PdZnF₆ (space group #148); DD-RSH-CAM; calculated largest spacing between adjacent energy levels near the Fermi level 6.590 eV; calculated HOMO-LUMO energy gap ΔE_HL 6.590 eV
delafossite ScCuO₂ (space group #166), Au at the Cu position, 12.5% Au substitution; SCAN+rVV10; calculated largest spacing between adjacent energy levels near the Fermi level 2.349 eV; calculated HOMO-LUMO energy gap ΔE_HL 2.349 eV; vs experiment: undoped ScCuO2 (3-layer polytype, R-3m): optical gap = 3.88 eV (powder, UV-vis absorption spectra)
AlSeO₄F (space group #2), neutral F interstitial, 28-atom simulation cell; optPBE-vdW (remark: doubtful); calculated largest spacing between adjacent energy levels near the Fermi level 2.670 eV
La₃CuSnS₇ (space group #173); DFT-HSE06; calculated largest spacing between adjacent energy levels near the Fermi level 2.967 eV; calculated HOMO-LUMO energy gap ΔE_HL 2.967 eV
ordered Cs₀.₅Rb₀.₅TlI₂ (space group #10), Sr at the Cs position, 1 of 4 replaced; DFT-HSE06 (remark: doubtful: a hybrid seldom loses a moment, so this one has probably kept a false state from its start); calculated largest spacing between adjacent energy levels near the Fermi level 3.521 eV; calculated HOMO-LUMO energy gap ΔE_HL 0.000 eV; net spin magnetization integrated over the cell 0.000 Bohr magnetons; highest spin magnetic moment among all atomic sites 0.000 Bohr magnetons
Sr₃Al₂Hf₃O₁₂ (space group #146); DD-RSH-CAM; calculated largest spacing between adjacent energy levels near the Fermi level 7.389 eV; calculated HOMO-LUMO energy gap ΔE_HL 7.389 eV
InGaTe₃ (space group #1), neutral missing In atom, 30-atom simulation cell; DFT-r2SCAN; calculated largest spacing between adjacent energy levels near the Fermi level 1.088 eV; calculated HOMO-LUMO energy gap ΔE_HL 0.000 eV
InGaAl₄As₆ (space group #156), Sb at the As position (site 1 of 6), 1 of 24 replaced; HSEsol; calculated largest spacing between adjacent energy levels near the Fermi level 1.261 eV; calculated HOMO-LUMO energy gap ΔE_HL 1.261 eV
Sn₄PtS₉Se (space group #8), Pb at the Sn position (site 4 of 4), 12.5% Pb substitution; HSE06+D3; calculated largest spacing between adjacent energy levels near the Fermi level 1.411 eV; calculated HOMO-LUMO energy gap ΔE_HL 1.411 eV
scheelite-type ScVO₄ (space group #88), Pt at the vanadium position, 1 of 4 replaced; DFT-r2SCAN; calculated largest spacing between adjacent energy levels near the Fermi level 1.138 eV; calculated HOMO-LUMO energy gap ΔE_HL 0.137 eV; vs experiment: undoped ScVO4 (I41/amd): optical gap = 3.49 eV (77 K, lowest band of the luminescence excitation spectrum)
Cd4HgZnTe6 (space group Cm), neutral Zn-on-Cd antisite (site 2 of 4), 36-atom cell; DFT-HSE06; calculated largest spacing between adjacent energy levels near the Fermi level 1.182 eV; calculated HOMO-LUMO energy gap ΔE_HL 1.182 eV
Rb2PdCl3I (space group Amm2), neutral Cl vacancy (site 1 of 2), 28-atom cell; DFT-HSE06 (remark: doubtful); calculated largest spacing between adjacent energy levels near the Fermi level 1.489 eV
LiAuP₂ (space group #12); DFT-HSE06; calculated largest spacing between adjacent energy levels near the Fermi level 0.773 eV; calculated HOMO-LUMO energy gap ΔE_HL 0.773 eV
LuAlB2O6 (space group R-3), Sn substituting for Al, 1 in 4; DFT-HSE06; calculated largest spacing between adjacent energy levels near the Fermi level 3.976 eV; calculated HOMO-LUMO energy gap ΔE_HL 1.129 eV; net spin magnetization integrated over the cell 1 Bohr magnetons; highest spin magnetic moment among all atomic sites 0.281 Bohr magnetons
K3NaMo2O8 (space group P-3m1); BLYP; calculated largest spacing between adjacent energy levels near the Fermi level 4.728 eV; calculated HOMO-LUMO energy gap ΔE_HL 4.728 eV
scheelite-type CaMoO₄, Pd at the Ca position, 1 of 4 replaced; evGW0@r2SCAN; calculated largest spacing between adjacent energy levels near the Fermi level 3.623 eV; calculated HOMO-LUMO energy gap ΔE_HL 3.623 eV; vs experiment: undoped CaMoO4 (I41/a): band gap = 4.76 eV (single crystal, optical absorption edge)
Cu₂ZnSnS₄ (space group #112), Ge at the Sn position, 1 of 4 replaced; DD-RSH-CAM; calculated largest spacing between adjacent energy levels near the Fermi level 1.761 eV; calculated HOMO-LUMO energy gap ΔE_HL 1.761 eV
ordered W₀.₅Mo₀.₅S₀.₅Te₁.₅ (space group #8); HISS; calculated largest spacing between adjacent energy levels near the Fermi level 0.562 eV; calculated HOMO-LUMO energy gap ΔE_HL 0.562 eV
ordered Y₃Sc₀.₅In₀.₅N₄ (space group #10); CAM-B3LYP; calculated largest spacing between adjacent energy levels near the Fermi level 4.335 eV; calculated HOMO-LUMO energy gap ΔE_HL 4.335 eV
NaAg₂Cl₃ (space group #139); MS-PBEl; calculated largest spacing between adjacent energy levels near the Fermi level 1.759 eV; calculated HOMO-LUMO energy gap ΔE_HL 1.759 eV
ZnInNO (space group #26), Ga at the In position, 1 of 8 replaced; HSE12s; calculated largest spacing between adjacent energy levels near the Fermi level 1.417 eV; calculated HOMO-LUMO energy gap ΔE_HL 1.417 eV
CsNaTlBi (space group R3m), neutral Tl interstitial, 32-atom cell; optB86b-vdW; calculated largest spacing between adjacent energy levels near the Fermi level 0.448 eV; calculated HOMO-LUMO energy gap ΔE_HL 0.000 eV
fergusonite LaNbO₄ (space group #15), Re at the Nb position, 1 of 4 replaced; DFT-HSE06; calculated largest spacing between adjacent energy levels near the Fermi level 2.280 eV; calculated HOMO-LUMO energy gap ΔE_HL 2.280 eV; net spin magnetization integrated over the cell 2 Bohr magnetons; vs experiment: undoped LaNbO4 (monoclinic fergusonite, C2/c): band gap = 4.35 eV (powder, UV-vis diffuse reflectance)
ordered In₀.₂₅Al₀.₇₅As₀.₇₅Sb₀.₂₅ (space group #38), neutral Al-on-As antisite (next to 3 Al and 1 In), 32-atom simulation cell; DFT-HSE06; calculated largest spacing between adjacent energy levels near the Fermi level 0.445 eV; calculated HOMO-LUMO energy gap ΔE_HL 0.165 eV